Simulation summary

crystal, symmetry, system, theory, remark, volume [Å³/atom], measured
tetragonal LuTi2Ga4, No. 139, +1.2% uniaxial strain along [001], r2SCAN+D3(BJ)-ATM, -, 17.1, -
trigonal ScInAl2O6, No. 164, -, DFT-PBEsol, -, 10.6, -
MoRh2Cu, I4/mmm, -, hybrid DFT (HSE06), -, 13.5, -
orthorhombic ordered Cd0.5Hg0.5S0.5Te0.5, No. 25, -, PET-OMAD-S (machine-learned potential), -, 29.5, -
CuO, P42/mmc, -0.8% uniaxial strain along [100], WC, -, 10.7, unstrained CuO (C2/c): volume = 10.11 Å³/atom (diffraction)
triclinic SrAs2SeS3, No. 1, -, DFT (r2SCAN), -, 27.8, -
orthorhombic Au2Al, No. 36, -, DFT-PBEsol, -, 16.8, -
trigonal WZrS2Se2, No. 156, -, rVV10, -, 22.0, -
cubic ZnN, No. 216, -, hybrid DFT (HSE06), -, 11.8, -
tetragonal NaCaAsO4, No. 82, -, DFT (r2SCAN), -, 17.5, "NaCaAsO4 (Pnma): volume = 14.32 Å³/atom (173 K, diffraction)"
rhombohedral ordered In0.5Al0.5Sb0.125As0.875, No. 160, -, hybrid DFT (HSE06), -, 26.4, -
TaRuSb, F-43m, -, DFT-PBEsol, -, 19.1, -
tetragonal HfTiN2S, No. 107, +0.5% biaxial strain in the (001) plane, PET-OMAD-S (machine-learned potential), -, 18.1, -
monoclinic KBr2, No. 12, -, DFT-PBEsol, -, 40.6, -
tetragonal ordered PbS0.5Se0.25Te0.25, No. 99, +4.5% uniaxial strain along [100], r2SCAN+SOC, -, 30.3, -
trigonal ordered InP0.5As0.25Sb0.25, No. 156, -, PET-OMat-S (machine-learned potential), -, 29.7, -
trigonal HfZrPtS6, No. 156, +0.75% biaxial strain in the (0001) plane, HSE06+D3(BJ), -, 20.2, -
cubic VRuRhZn, No. 216, -, HSEsol, -, 12.8, -
MgO, -, -, DFT (r2SCAN), -, 9.2, volume = 9.34 Å³/atom (diffraction)
monoclinic K2InI5, No. 5, -, mBEEF, -, 51.1, -
tetragonal LaMn2Si2, No. 139, -, mBEEF, doubtful, 18.6, volume = 18.03 Å³/atom (diffraction)
WC-type MoN, P-6m2, -, hybrid DFT (HSE06), -, 9.8, MoN (P63mc): volume = 10.01 Å³/atom (diffraction)
tetragonal K2NaOBr, No. 123, -, MACE-MPA-0 (machine-learned potential), -, 26.3, -
rock-salt CdS, Fm-3m, -0.5% uniaxial strain along [111], DFT-PBEsol, -, 19.7, unstrained CdS (F-43m): volume = 24.81 Å³/atom (diffraction)